DFT results

crystal & symmetry & system & experiment & theory & cell volume per atom [Å³ per atom] \\
\hline
Cd$_5$ZnS$_6$ & P3m1 & -1% equibiaxial strain in (0001) & - & PBE & 25 \\
MgZnPI & P3m1 & +1.6% equibiaxial strain in (0001) & - & PET-OMat-S (machine-learned potential) & 30 \\
HfTiO$_4$ (hafnium titanate) & I$\bar{4}$m2 & +1% equibiaxial strain in (110) & - & RPBE & 13 \\
Ba$_3$PbTa$_2$O$_9$ & P6$_3$/mmc & - & - & r2SCAN & 17 \\
Cr$_6$C$_5$ & C2/m & - & - & PBEsol & 9 \\
Ni$_2$GeSi & Pmn2$_1$ & - & - & PBE & 13 \\
MgCdZnO$_3$ & P3m1 & +1% equibiaxial strain in (11$\bar{2}$0) & - & r2SCAN & 11 \\
Ca2TiNbO6 & P4/mmm & - & - & PBE & 12 \\
Li$_2$AgGe & R$\bar{3}$m & at a pressure of 1.5 GPa & Li2AgGe (R-3m) at ambient pressure: volume 15.20 Å³/atom (150 K, diffraction) & PET-OMAD-S (machine-learned potential) & 14 \\
KScRu$_2$O$_6$ & I$\bar{4}$2m & - & - & SevenNet-l3i5 (machine-learned potential) & 12 \\
PbPt3S4 & Pmmm & - & - & PET-OMAD-S (machine-learned potential) & 21 \\
Y3ScIn2N6 & Pmmm & +1% biaxial strain in the (001) plane & - & r2SCAN & 14 \\
PbZn$_4$Se$_5$ & I4/mmm & - & - & vdW-DF2 & 24 \\
Co$_4$ZnGe$_3$ & R3 & - & - & MACE-MPA-0 (machine-learned potential) & 12 \\
WSiC$_2$ & R3m & under uniaxial strain of +1.5% in the [0001] direction & - & PBEsol & 12 \\
Ba$_2$VNbO$_6$ & P4/mmm & under uniaxial strain of -1.5% in the [001] direction & - & MACE-MPA-0 (machine-learned potential) & 14 \\
IrPtSi2 & P21/m & - & - & PET-MAD-S 1.6 (machine-learned potential) & 15 \\
In$_4$Te$_2$SeS & P3m1 & - & - & PET-MAD-S 1.6+D3(BJ) (machine-learned potential) & 32 \\
RbCuTiN$_2$ & P$\bar{4}$m2 & - & - & PBEsol & 16 \\
LiAgSe & P4/nmm & -2% equibiaxial strain in (001) & - & MACE-MPA-0 (machine-learned potential) & 18 \\
CsCu$_2$Br$_3$ & Cmcm & - & volume 29.52 Å³/atom (diffraction) & r2SCAN+SOC & 29 \\
Mo$_5$Ge$_3$ & I4/mcm & - & - & PBE & 15 \\
Ca2TlTaO6 & P4/mmm & - & - & PBE & 14 \\
LaY & P$\bar{6}$m2 & - & - & SCAN & 35 \\